Calculated properties

PBEsol run on FeMn (P4/mmm) (remark: doubtful) finished: density of electronic states g(E) within roughly 0.2 eV on either side of the Fermi level = 1.480 states/eV per atom, average vF = 3.243 10⁵ m/s
rev-vdW-DF2 run on HgZnSeTe (P3m1), -1.5% biaxial strain in the (11-20) plane finished: mean biaxial stress (tension positive) = -1.000 GPa
GW (G0W0@PBE) run on minrecordite (C2CaO6Zn) finished: calculated direct band gap = 7.875 eV
LAK run on NbO8Ti3 (C2/m), +2.4% biaxial strain in the (001) plane (remark: doubtful) finished: density of electronic states g(E) within roughly 0.4 eV on either side of the Fermi level = 0.369 states/eV per atom
PBEsol run on ordered Mg0.5Zn0.5Se (P3m1) finished: hole effective mass (harmonic mean over directions) = 0.358 m₀, G_VRH = 19.20 GPa, polycrystalline Young's modulus (Hill) = 51.59 GPa, c11 = 82.80 GPa, c12 = 43.13 GPa
PBE run on BaLiLuO6Te (F-43m) (remark: without LO-TO splitting) finished: highest phonon wavenumber at q = 0 (without LO–TO splitting) = 722 1/cm
PBE+D3(BJ) run on Ag2F6V (P-3m1) finished: density ρ = 3.674 g/cc, mean NN distance = 1.946 angstrom, length of lattice vector a = 6.515 angstrom, c = 4.680 angstrom, Ag-site bond length averaged over the 3 nearest neighbours = 2.229 angstrom
HSE06 run on C8Si5Zr3 (P3m1), +2% uniaxial strain along [0001], other dimensions held finished: calculated direct band gap = 1.510 eV
LDA run on MoNbSe3Te (P3m1) (remark: doubtful: it includes the strain energy of another functional's geometry) finished: E_f = -0.65 eV atom⁻¹
r²SCAN run on AgCu2Ni (I-4m2) finished: average volume per atom = 12.6 Å^3/atom
PBEsol run on ClFe2P, sheet, +1% uniaxial strain along a shortest lattice vector (remark: doubtful: the cells may differ in a second way, such as a distortion that only some of them made, so their differences needn't come from the stated change) finished: WF = 5.49 eV
rigid-ion Morse (force field) run on O4SiTi (P2), +3% biaxial strain in the (100) plane finished: strain energy = 5.027 meV per atom, mean biaxial stress (tension positive) = 1.710 GPa
PBE run on wurtzite MgTe (P63mc), +1.6% biaxial strain in the (11-20) plane finished: strain energy = 2.881 meV per atom, mean biaxial stress (tension positive) = 0.856 GPa
PBEsol run on B-phase O2V finished: avg. 1NN shell distance (V site) = 1.902 angstrom
PET-MAD-S 1.6 (machine-learned potential) run on Ge3Pb (P3m1) finished: c44 = 22.12 GPa
PBEsol run on FeS4Sb2 (Pnma), at 9 GPa (remark: doubtful) finished: distance from Fe to its farthest first-shell neighbor = 2.292 angstrom, relative volume variation = -10.13 %
revPBE run on NSc (P63mc), on the lattice of InN finished: lowest zone-centre optic mode frequency (negative when imaginary) = 167.3 1/cm
PBE run on stannite-type Cu2HgS4Sn finished: average volume per atom = 22.0 Å^3/atom
GFN1-xTB (tight binding) run on ordered Ge0.9375Si0.0625 (P3m1), +2.4% biaxial strain in the (0001) plane finished: average volume per atom = 25.0 Å^3/atom
PBE run on Ag2PbGeSe4 (I-4), +2% uniaxial strain along [110] (remark: doubtful) finished: conduction-band effective mass = 0.44 m₀
PBEsol run on Ba2O9SrTi3 (P4mm), +2.4% biaxial strain in the (001) plane (remark: doubtful) finished: hole effective mass (harmonic mean over directions) = 1.157 m₀
TPSS run on MoN6Nb2RuTa2 (P-6) (remark: doubtful: it includes the strain energy of another functional's geometry) finished: E_f = -0.58 eV atom⁻¹
PBE0@PBE run on spinel N4Sn3 (Fd-3m) finished: calculated VBM–CBM gap = 1.86 eV; vs measured: band gap 1.6 eV (powder, soft X-ray absorption and emission spectroscopy)
HSE06@PBE run on ordered GeS0.5Se0.5 (Pmn21) finished: calculated VBM–CBM gap = 1.26 eV; vs measured: GeS0.5Se0.5 (alloy, Pnma): band gap 1.28 eV (optical absorption)
PBEsol run on Ag3Ni3Sn2 (R3m), at 20 GPa finished: average volume per atom = 13.7 Å^3/atom
SCAN run on chalcopyrite CuInSe2, +2.25% shear strain between [100] and [001] finished: calculated VBM–CBM gap = 0.00 eV; vs measured: unstrained CuInSe2 (tetragonal, I-42d): band gap 1.01 eV (direct)
PET-OMAD-S (machine-learned potential) run on ordered Cd0.5Zn0.5Te (R-3m) finished: average volume per atom = 24.7 Å^3/atom
MACE-MPA-0 (machine-learned potential) run on CdTe3Zn2 (P63mc) (remark: without LO-TO splitting) finished: highest phonon wavenumber at q = 0 (without LO–TO splitting) = 177 1/cm
r2SCAN+D3(BJ) run on HgSnZn2 (F-43m), at 4 GPa (remark: doubtful) finished: density of electronic states g(E) within roughly 0.2 eV on either side of the Fermi level = 0.332 states/eV per atom
PBEsol run on Ni6CuAl (P4/mmm), +5.4% shear strain between [001] and [110] finished: net spin moment = 0.25 μB/atom
r²SCAN run on NbO4Os (Cmmm), +2% uniaxial strain along [100], other dimensions held (remark: doubtful) finished: distance from O to its farthest first-shell neighbor = 2.044 angstrom
MACE-MPA-0+D3(BJ) (machine-learned potential) run on Al2SiO5 (Pnnm), +1.5% uniaxial strain along [001] finished: strain energy = 2.002 meV per atom, uniaxial stress σ (positive in tension) = 3.928 GPa